Simulation summary

When the neutral H self-interstitial in Ca2AsH (space group #63) (supercell of 32 atoms) is calculated with hybrid DFT (HSE06), the calculated largest spacing between adjacent energy levels near the Fermi level is 2.025 eV and the calculated gap between the highest occupied and lowest unoccupied levels is 0.000 eV.
We ran DSH on tetragonal LaVO4 (space group I41/amd) and found that its calculated largest spacing between adjacent energy levels near the Fermi level is 6.139 eV and its calculated gap between the highest occupied and lowest unoccupied levels is 6.139 eV. As measured, LaVO4 (monoclinic monazite, P21/c) has a band gap of 3.5 eV (powder).
We ran hybrid DFT (HSE06) on neutral antisite Ni on the Mg sublattice (site 1 of 3) in Mg5Ni3O8 (space group #166) (supercell of 32 atoms) and found that its calculated largest spacing between adjacent energy levels near the Fermi level is 4.839 eV, its calculated gap between the highest occupied and lowest unoccupied levels is 4.839 eV, its total magnetic moment per cell is 14 μ_B and its maximum local spin moment is 1.698 μ_B.
When CsO4Br (space group #141) is calculated with r2SCAN+SOC, the calculated largest spacing between adjacent energy levels near the Fermi level is 4.384 eV and the calculated gap between the highest occupied and lowest unoccupied levels is 4.384 eV.
We ran HSE06+D3(BJ) on InGa3TeS3 (space group P3m1) and found that its calculated largest spacing between adjacent energy levels near the Fermi level is 1.154 eV and its calculated gap between the highest occupied and lowest unoccupied levels is 1.154 eV.
We ran hybrid DFT (HSE06) on As replacing Te (site 1 of 7) in Cd4Hg3Te7 (space group #8) (1 out of 21) and found that its calculated largest spacing between adjacent energy levels near the Fermi level is 0.577 eV and its calculated gap between the highest occupied and lowest unoccupied levels is 0.000 eV.
We ran HISS on a 2D form of Bi2STeI2 and found that its calculated largest spacing between adjacent energy levels near the Fermi level is 2.190 eV and its calculated gap between the highest occupied and lowest unoccupied levels is 2.190 eV.
When the neutral Ge vacancy (site 5 of 5) in ordered GeS0.4Se0.4Te0.2 (space group #8) (supercell of 30 atoms) is calculated with hybrid DFT (HSE06), the calculated largest spacing between adjacent energy levels near the Fermi level is 0.599 eV and the calculated gap between the highest occupied and lowest unoccupied levels is 0.000 eV.
We ran HISS+SOC on Y replacing Bi (site 1 of 2) in SrBi2O4 (space group #12) (25% Y doping) and found that its calculated largest spacing between adjacent energy levels near the Fermi level is 3.857 eV and its calculated gap between the highest occupied and lowest unoccupied levels is 3.857 eV.
We ran hybrid DFT (HSE06) on Li3LuBr6 (space group #5) and found that its calculated largest spacing between adjacent energy levels near the Fermi level is 5.805 eV and its calculated gap between the highest occupied and lowest unoccupied levels is 5.805 eV.
We ran hybrid DFT (HSE06) on Mg substituting for Tl in Ba2TlNbO6 (space group I4/m) (1 in 4) (remark: doubtful: the cell isn't fully relaxed) and found that its calculated largest spacing between adjacent energy levels near the Fermi level is 3.314 eV, its calculated gap between the highest occupied and lowest unoccupied levels is 0.000 eV, its total magnetic moment per cell is 1 μ_B and its maximum local spin moment is 0.073 μ_B.
When Se replacing O (site 4 of 4) in UCu2P2O10 (space group #12) (1 out of 20) is calculated with r2SCANh (remark: doubtful), the calculated largest spacing between adjacent energy levels near the Fermi level is 1.482 eV.
We ran r2SCANh on Bi replacing Hf (site 2 of 2) in HfSnO4 (space group #47) (1 out of 4) (remark: doubtful: the run may have ended in a false, metastable or unconverged electronic or spin state) and found that its calculated largest spacing between adjacent energy levels near the Fermi level is 1.401 eV, its total magnetic moment per cell is 0.000 μ_B and its maximum local spin moment is 0.000 μ_B.
We ran DFT (r2SCAN) on a neutral H interstitial defect in ordered AlAs0.2Sb0.8 (space group #82) (supercell of 40 atoms) and found that its calculated largest spacing between adjacent energy levels near the Fermi level is 0.854 eV and its calculated gap between the highest occupied and lowest unoccupied levels is 0.382 eV.
We ran DFT (r2SCAN) on neutral antisite Li on the Ge sublattice in Li2CoGeS4 (space group #7) (supercell of 32 atoms) and found that its calculated largest spacing between adjacent energy levels near the Fermi level is 0.239 eV and its calculated gap between the highest occupied and lowest unoccupied levels is 0.043 eV.
We ran DFT (r2SCAN) on In replacing Cd in ordered Cd0.5Zn0.5O (space group #65) (1 out of 8) and found that its calculated largest spacing between adjacent energy levels near the Fermi level is 0.388 eV and its calculated gap between the highest occupied and lowest unoccupied levels is 0.000 eV.
When Pd replacing Sn in tin disulfide (space group #141) (1 out of 8) is calculated with hybrid DFT (HSE06), the calculated largest spacing between adjacent energy levels near the Fermi level is 1.811 eV and the calculated gap between the highest occupied and lowest unoccupied levels is 1.811 eV. As measured, undoped SnS2 (CdI2 type, P-3m1) has a band gap of 2.21 eV (single crystal, 300 K, indirect, allowed transitions, optical absorption).
We ran DFT (PBEsol) on In replacing Tl (site 1 of 2) in NaLaTl2I6 (space group #146) (7.14% In doping) and found that its calculated largest spacing between adjacent energy levels near the Fermi level is 2.539 eV and its calculated gap between the highest occupied and lowest unoccupied levels is 2.539 eV.
We ran hybrid DFT (HSE06) on the neutral S vacancy in spinel mercury indium sulfide (supercell of 28 atoms) and found that its calculated largest spacing between adjacent energy levels near the Fermi level is 1.625 eV and its calculated gap between the highest occupied and lowest unoccupied levels is 1.625 eV. As measured, undoped HgIn2S4 (spinel, Fd-3m) has a band gap of 2.0 eV (300 K, direct, optical).
We ran vdW-DF-C09 on neutral antisite Zn on the Cr sublattice in ScZnCrO4 (space group #74) (supercell of 28 atoms) (remark: doubtful: the moment doesn't fit the electron count, so bands are partly filled on this k-mesh) and found that its calculated largest spacing between adjacent energy levels near the Fermi level is 1.432 eV and its calculated gap between the highest occupied and lowest unoccupied levels is 0.000 eV.
When As replacing S (site 2 of 2) in a sheet of ordered MoSSe0.5Te0.5 (25% As doping) is calculated with hybrid DFT (HSE06), the calculated largest spacing between adjacent energy levels near the Fermi level is 1.214 eV and the calculated gap between the highest occupied and lowest unoccupied levels is 0.000 eV.
We ran DFT (r2SCAN) on CaTiGeO5 (space group #15) and found that its calculated largest spacing between adjacent energy levels near the Fermi level is 3.272 eV and its calculated gap between the highest occupied and lowest unoccupied levels is 3.272 eV.
When neutral antisite Ge on the Si sublattice (site 4 of 7) in Sn2Ge3Si7 (space group #6) (supercell of 24 atoms) is calculated with DFT (r2SCAN), the calculated largest spacing between adjacent energy levels near the Fermi level is 0.481 eV and the calculated gap between the highest occupied and lowest unoccupied levels is 0.481 eV.
When the neutral Ag self-interstitial in Ag2Te3Mo3O16 (space group #5) (supercell of 24 atoms) is calculated with hybrid DFT (HSE06), the calculated largest spacing between adjacent energy levels near the Fermi level is 2.643 eV and the calculated gap between the highest occupied and lowest unoccupied levels is 0.000 eV. As measured, undoped Ag2Te3Mo3O16 (C2) has a band gap of 2.85 eV.